C2H7B7P2ICl (P21/c): calculated and measured properties

Volume. Calculations give 13.02 Å³/atom with r²SCAN+rVV10 and 14.42 Å³/atom with r2SCAN. In the lab it is 13.39 Å³/atom (150 K, diffraction).